Cd<sub>2</sub>PtO<sub>4</sub> (space group Cmmm), fixed Ca<sub>2</sub>PtO<sub>4</sub> cell / HSE06 (remark: doubtful) / computed energy band gap: 1.72 eV
Au<sub>2</sub>InSn<sub>4</sub> (space group R-3m) / GGA-PBEsol / lowest ω<sub>opt</sub>(Γ) (< 0 if imaginary): 31.84 cm^-1
K<sub>2</sub>Li<sub>2</sub>HfSe<sub>4</sub> (space group C2/m) / PET-OMAD-S+D3(BJ) (machine-learned potential) / mean atomic volume: 22.1 Å3/atom
chalcopyrite copper indium ditelluride, (001) in-plane biaxial strain of +2% / HSE06 / mean atomic volume: 31.0 Å3/atom [experiment: unstrained CuInTe2 (I-42d): volume 29.33 Å³/atom (diffraction)]